## CrAgSeTe [Cm]
LDA results
volume per atom: 21.6 A^3/atom

## β-tin Si [I41/amd]
SCC-DFTB (tight binding) results
volume per atom: 16.6 A^3/atom
measured: Si (Fd-3m): volume 20.02 Å³/atom (298 K, diffraction)

## PtSrGe3 [I4mm]
PBEsol results
volume per atom: 20.3 A^3/atom

## rock-salt lead(II) telluride
r²SCAN results
volume per atom: 34.9 A^3/atom
measured: volume 33.60 Å³/atom (diffraction)

## ordered PbS0.2Se0.8 [Immm]
SevenNet-l3i5 (machine-learned potential) results
volume per atom: 29.5 A^3/atom

## GeSb2Se4 [R3m]
rev-vdW-DF2 results
volume per atom: 26.0 A^3/atom

## Rb2PdC2 [P-3m1]
PBEsol results
volume per atom: 25.8 A^3/atom
measured: volume 26.30 Å³/atom (diffraction)

## ordered Sn0.5Ge0.5O2 [Cmmm]
SevenNet-l3i5+D3(BJ) (machine-learned potential) results
volume per atom: 11.0 A^3/atom

## Nb3TaC2N2 [I4/mmm]
r²SCAN results
volume per atom: 11.0 A^3/atom

## Sb2STe2 [P21/m]
PBE results
volume per atom: 33.0 A^3/atom

## ordered Sn0.125Si0.875 [P-43m]
GFN1-xTB (tight binding) results
volume per atom: 23.0 A^3/atom

## ordered Cs0.5K0.5F [P4/mmm]
r²SCAN results
volume per atom: 23.7 A^3/atom

## AlB5N6 [P-62m]
r²SCAN+rVV10 results
volume per atom: 9.5 A^3/atom

## BaPbCaWO6 [I-4]
vdW-DF2 results
volume per atom: 15.7 A^3/atom

## Ti5C2N3 [C2/m]
PBE results
volume per atom: 9.8 A^3/atom

## MgH4ZnO4 [P2/m]
PBE+D3(BJ) results
volume per atom: 8.0 A^3/atom

## rock-salt TiC [Fm-3m]
GFN1-xTB (tight binding) results
volume per atom: 9.8 A^3/atom
measured: volume 10.13 Å³/atom (diffraction)

## Ba3Cd2Sb4 [C2/m]
PET-OMat-S (machine-learned potential) results
volume per atom: 36.1 A^3/atom
measured: volume 34.31 Å³/atom (120 K, diffraction)

## TiHfGe2O8 [Immm]
PBE results
volume per atom: 10.8 A^3/atom

## AlGa3O6 [R3]
PBEsol results
volume per atom: 9.4 A^3/atom

## 3R-tungsten diselenide
GFN1-xTB (tight binding) results
volume per atom: 18.8 A^3/atom
measured: WSe2 (P63/mmc): volume 20.26 Å³/atom (diffraction)

## B2 AuMg [Pm-3m]
r²SCAN results
volume per atom: 17.4 A^3/atom
measured: volume 17.31 Å³/atom (diffraction)

## CoAg2Cu [P4mm]
MACE-MPA-0 (machine-learned potential) results
volume per atom: 14.8 A^3/atom

## magnesia (MgO)
PW91 results
volume per atom: 9.6 A^3/atom
measured: volume 9.33 Å³/atom (298 K, diffraction)

## AlInSe3 [R32]
PBEsol results
volume per atom: 22.8 A^3/atom

## PtBaSi3 [I4mm]
PBEsol results
volume per atom: 19.2 A^3/atom

## Bi3SbS3Te3 [Cm]
PBE+D3(BJ) results
volume per atom: 29.3 A^3/atom

## ordered Zr0.5Ti0.5O2 [Pmma]
MACE-MPA-0 (machine-learned potential) results
volume per atom: 13.4 A^3/atom

## SnGeSe2 [P21/m]
LDA results
volume per atom: 23.8 A^3/atom

## AlGa5P6 [Pm]
GFN1-xTB (tight binding) results
volume per atom: 22.3 A^3/atom

## ordered ZnS0.5Se0.5 [P6_3mc]
PBE results
volume per atom: 21.8 A^3/atom

## TaPO5 [P4/nmm]
PBEsol results
volume per atom: 12.0 A^3/atom
measured: TaPO5 (P21/c): volume 14.08 Å³/atom (diffraction)